Simulation summary

Sb2OS2 in Cmc21, (100) surface, 7.7 Å film
functional: hybrid DFT (HSE06)
remark: doubtful: the cells may differ in a second way, such as a distortion that only some of them made, so their differences needn't come from the stated change
electron affinity: 3.69 eV

monoclinic TiZrHfS₆ in Cm, #8, isolated sheet, 1-layer
functional: optB88-vdW
electron affinity: 5.86 eV

(110) tetragonal Ba₂SeTe surface in P4/mmm, #123, 13.5-Å-thick slab
functional: TASK
electron affinity: 1.23 eV

monoclinic HfSn₂F₈ in C2/m, #12, isolated sheet, 1-layer
functional: WC
electron affinity: 1.70 eV

AgMnO4 in P21/c, (010) surface, 4.2 Å film
functional: hybrid DFT (HSE06)
electron affinity: 5.04 eV

SrHfP2 in R3m, (11-20) surface, 7.6 Å film
functional: DFT (PBEsol)
electron affinity: 3.29 eV

monoclinic InSbSe in Cm, #8, isolated sheet, 2 layers thick
functional: r²SCAN+rVV10
remark: doubtful
electron affinity: 3.74 eV

AlGeP in P3m1, (11-20) surface, 9.8 Å film
functional: DFT (r2SCAN)
electron affinity: 4.67 eV

2H-YCuO2 in P63/mmc, (11-20) surface, 5.3 Å film
functional: DFT (PBEsol)
electron affinity: 1.98 eV

(100) tetragonal Zn₂CdSSe₂ surface in I-4m2, #119, 8.0-Å-thick slab
functional: r²SCAN+D4
electron affinity: 3.80 eV

(100) tetragonal PbClI surface in P4/nmm, #129, 14.2-Å-thick slab
functional: DFT (LDA)
electron affinity: 3.99 eV

(11-20) rhombohedral Ge₅Si₄C surface in R3m, #160, 7.6-Å-thick slab
functional: DFT (r2SCAN)
electron affinity: 4.73 eV

(010) monoclinic Pt₃SSe₃Te₂ surface in Cm, #8, 3.9-Å-thick slab
functional: hybrid DFT (HSE06)
remark: doubtful: this k-mesh is coarse for a metal
electron affinity: 4.19 eV

BaAgAsTe3 in P21/m, (110) surface, 11.6 Å film
functional: vdW-DF-cx
electron affinity: 3.32 eV

hexagonal ZnSnSe₂ in P6₃mc, #186, isolated sheet, 2 layers thick
functional: r²SCAN-L
remark: doubtful
electron affinity: 5.51 eV

(110) monoclinic Mn₂As₂O₇ surface in C2/m, #12, 10.4-Å-thick slab
functional: DFT (LDA)
remark: not the ground state
electron affinity: 4.46 eV

NaCNS in Pnma, (110) surface, 9.6 Å film
functional: DFT (LDA)
electron affinity: 2.11 eV

ε-InSe, isolated sheet, 2 layers thick
functional: optB88-vdW
electron affinity: 4.86 eV
experiment: InSe (layered, R3m): electron affinity = 4.45 eV (few layers)

(110) orthorhombic InCaClBr₂ surface in Cmcm, #63, 12.2-Å-thick slab
functional: HISS
electron affinity: 2.69 eV

(11-20) rhombohedral AcKSeTe surface in R3m, #160, 4.6-Å-thick slab
functional: hybrid DFT (HSE06)
electron affinity: 2.15 eV

InGa2Al3P6 in C2, (100) surface, 5.9 Å film
functional: r²SCAN+D4
electron affinity: 4.98 eV

(11-20) trigonal CrMgF₆ surface in P312, #149, 12.0-Å-thick slab
functional: DFT (r2SCAN)
electron affinity: 8.71 eV

(100) orthorhombic Zn₃Hg₂Se₅ surface in Imm2, #44, 8.2-Å-thick slab
functional: SCAN+rVV10
electron affinity: 4.37 eV

(010) orthorhombic ZnCaSrP₂ surface in Cmc2₁, #36, 8.0-Å-thick slab
functional: DFT (r2SCAN)
electron affinity: 1.64 eV

(100) orthorhombic BeCsF₃ surface in P2₁2₁2₁, #19, 9.6-Å-thick slab
functional: hybrid DFT (HSE06)
electron affinity: 0.58 eV

InSbO3 in R-3, sheet, 1 layer
functional: DFT (r2SCAN)
electron affinity: 2.00 eV

(010) orthorhombic Pb₂CaTe₃ surface in Immm, #71, 9.6-Å-thick slab
functional: vdW-DF3-opt1
electron affinity: 3.68 eV

Ge₂O₃, isolated sheet
functional: GAM
electron affinity: 2.11 eV

(11-20) trigonal Sr₂RaS₃ surface in P-3m1, #164, 8.7-Å-thick slab
functional: hybrid DFT (HSE06)
electron affinity: 1.64 eV

(110) tetragonal NiRuTi₂Sb₂ surface in I-42d, #122, 4.2-Å-thick slab
functional: TASK
electron affinity: 3.38 eV

(10-11) ilmenite-type MnNaCl₃ surface, 10.8-Å-thick slab
functional: hybrid DFT (HSE06)
electron affinity: 2.08 eV

(11-20) trigonal Zn₂CdMgTe₄ surface in P3m1, #156, 8.8-Å-thick slab
functional: vdW-DF2
electron affinity: 4.00 eV